Computed values

Ba2ReH7 (Cm) by WC => mean atomic volume 14.0 A^3/atom
AlTe (R3̄m), input structure in space group C2/m by rev-vdW-DF2 => mean atomic volume 31.4 A^3/atom
Ba2MnH7 (Cm) by MS-B86bl => mean atomic volume 13.5 A^3/atom
Zn₂HgCdTe₄ (Cm), -1% uniaxial deformation along [100] by LDA => mean atomic volume 30.2 A^3/atom
Cu3Zn5 (Cmmm) by r²SCAN => mean atomic volume 12.8 A^3/atom
Au₂RbCs₃P₂ (Pm) by WC => mean atomic volume 32.1 A^3/atom
AlAuCa (P6̄2m) by LDA => mean atomic volume 20.2 A^3/atom
Be2SSe (P-4m2) by r²SCAN => mean atomic volume 15.8 A^3/atom
SnPbIn₂Rb₂ (P4mm) by HISS => mean atomic volume 36.6 A^3/atom
MnFe5 (F-43m), at 5 GPa by GGA-PBEsol => mean atomic volume 11.3 A^3/atom
CuZn₃O₄ (Pm3̄m) by HSE06+D3(BJ) => mean atomic volume 9.4 A^3/atom
AsPO₂F₆ (P1̄) by rVV10 => mean atomic volume 13.2 A^3/atom
Ti2Ta3 (R-3m) by SevenNet-0 (machine-learned potential) => mean atomic volume 17.9 A^3/atom
TiHfZnMgN₄ (P2/m) by HSE06 => mean atomic volume 10.5 A^3/atom
SnMg₂O₄ (Cmc2₁) by GGA-PBEsol => mean atomic volume 10.7 A^3/atom
Co2Si (Fm-3m), +1% biaxial strain in the (001) plane by GGA-PBEsol => mean atomic volume 11.9 A^3/atom; vs measured: unstrained Co2Si (Pnma): volume 10.89 Å³/atom (diffraction)